compound	symmetry	system	observed	theory	remark	result
CrPd3Pt intermetallic	No. 8	-	-	PBEsol	-	Poisson's ratio (Hill average) 0.339; longitudinal speed of sound in a polycrystal 4.737 km/s; transverse speed of sound in a polycrystal 2.336 km/s; elastic Debye temperature 321.5 K
TaIrSi	Pnma	(001) surface, 3.6 Å film	-	r²SCAN	-	density of states within about 0.2 eV of the Fermi level 0.954 states/eV per atom
ScPdAuAg intermetallic	No. 119	neutral antisite Au on the Sc sublattice (Au_Sc), 32-atom cell, from the pure elements	-	r²SCAN	-	defect formation energy 2.0 eV
MgHf4N5 (magnesium hafnium nitride)	No. 87	(1 1 0) surface, 10.0 Å film	-	r²SCAN+D3(BJ)-ATM	-	calculated band gap 0.0 eV
W3TaS6Se2	No. 25	Se-site As (As_Se), 1 in 4	-	OFR2	-	density of states within about 0.4 eV of the Fermi level 0.273 states/eV per atom
Ga2Al5N7	C2/m	(001) surface, 12.8 Å film	-	LDA	-	electron affinity 3.6 eV
YSi2 (yttrium silicide)	No. 191	Y-site Gd (Gd_Y), 1 in 8	-	HSE06	-	density of states within about 0.4 eV of the Fermi level 0.462 states/eV per atom; spin polarisation near the Fermi level 0.15 %; net spin moment of the cell 7.097 μB; largest spin moment on one atom 7.138 μB
MgY2S3 (magnesium yttrium sulfide)	No. 139	(0 0 1) surface, 8.2 Å film	-	r²SCAN	-	mean distance to the nearest neighbour 2.675 Å; distance between the film's outermost nuclei 5.436 Å; shortest distance between two atoms 2.639 Å
Ga3In2As4Sb	No. 22	In-site Mg (Mg_In), 1 in 6	-	LDA	doubtful: it includes the strain energy of another functional's geometry	substitution energy -0.3 eV
IrPd2Sn4 intermetallic	No. 166	(11-20) surface, 10.5 Å film	-	rev-vdW-DF2	doubtful: it includes the strain energy of another functional's geometry	surface energy 1.1 J/m2
Cr2Co5NiS8	I-4m2	-	-	r²SCAN	-	density 4.481 g/cm³; mean distance to the nearest neighbour 2.164 Å; lattice constant a 7.196 Å; lattice constant c 10.21 Å; mean distance from Ni to its 4 nearest neighbours 2.222 Å; mean distance from Co to its 4 nearest neighbours 2.182 Å
HfTaNb2Ni4Si8	I4mm	-	-	r²SCAN	-	density of states within about 0.4 eV of the Fermi level 0.430 states/eV per atom; spin polarisation near the Fermi level -16.39 %; largest spin moment on one atom 0.429 μB
TiCo3Al2	P4/mmm	(110) surface, 4.1 Å film	-	PBEsol	-	net moment 0.1 μB/atom
Rh3Cu2Ag2 intermetallic	No. 63	-	-	r²SCAN	-	density 10.86 g/cm³; mean distance to the nearest neighbour 2.660 Å; lattice constant a 3.833 Å; lattice constant b 27.56 Å; lattice constant c 3.771 Å; mean distance from Cu to its 12 nearest neighbours 2.741 Å
TeSe2	No. 12	two-dimensional structure, 1 layer	-	r²SCAN+D3(BJ)	-	cleavage energy 0.3 J/m2
RuIn3	Pnma	-	-	HISS	-	calculated band gap 0.0 eV
Ca3AuIn3Ge2	P31m	neutral B interstitial, 27-atom cell, from the pure elements	-	rev-vdW-DF2	doubtful: it includes the strain energy of another functional's geometry	defect formation energy 2.9 eV
Mg2Pt9Sb (magnesium platinum antimonide)	No. 123	Mg-site Cd (Cd_Mg), 1 in 8	-	AM05	-	density of states within about 0.4 eV of the Fermi level 0.628 states/eV per atom
GdSI	-	S-site Bi (Bi_S) in a sheet, 1 in 12	-	optPBE-vdW	-	largest spin moment on one atom 6.768 μB
RbBeCl3 (rubidium beryllium chloride)	No. 12	Rb-site Ba (Ba_Rb), 1 in 6	-	HSE06	-	substitution energy 1.5 eV
Bi2Se3O10	No. 15	Bi-site Mg (Mg_Bi), 1 in 4	-	r²SCAN+rVV10	-	calculated widest gap near the Fermi level 3.828 eV; calculated gap between filled and empty levels 0.226 eV
CePdP (cerium palladium phosphide)	No. 194	-	-	r²SCAN	-	largest spin moment on one atom 0.877 μB
Hf4C3O	Cmmm	B substituting for C (site 1 of 2), 1 in 12	-	PBEsol	-	substitution energy 1.1 eV
MgCd4HgS6	Cm	neutral Hg-on-Cd antisite (site 2 of 4), 36-atom cell, from the pure elements	-	LDA	doubtful: it includes the strain energy of another functional's geometry	defect formation energy 0.8 eV
AlGa4P3Sb2	No. 8	neutral P-site vacancy (V_P) (next to 1 Al and 3 Ga), 30-atom cell, from the pure elements	-	r²SCAN	-	defect formation energy 3.7 eV
Ti5MoCo4	P4/mmm	neutral Ti vacancy (site 1 of 3), 40-atom cell	-	r²SCAN+rVV10	-	density of states within about 0.4 eV of the Fermi level 0.906 states/eV per atom
ZrAu3	Pmmn	(100) surface, 9.6 Å film	-	PBEsol	-	density of states within about 0.2 eV of the Fermi level 0.646 states/eV per atom
Ti4Ru5Ga intermetallic	No. 123	-	-	r²SCAN	-	density of states within about 0.4 eV of the Fermi level 0.274 states/eV per atom
β-GaAgO2	-	-	band gap = 2.2 eV (powder)	LMBJ	-	calculated widest gap near the Fermi level 1.957 eV; calculated gap between filled and empty levels 1.957 eV
HfSnPt2Se8 (hafnium tin platinum selenide)	No. 10	Pt-site Fe (Fe_Pt) (site 2 of 2), 1 in 4	-	LDA	doubtful: it includes the strain energy of another functional's geometry	substitution energy 0.4 eV
BaIrNiSi2 (barium iridium nickel silicide)	No. 119	-	-	vdW-DF	-	density of states within about 0.4 eV of the Fermi level 0.542 states/eV per atom
Ni2PTe2	No. 194	-	-	rVV10	-	energy of formation -0.2 eV/atom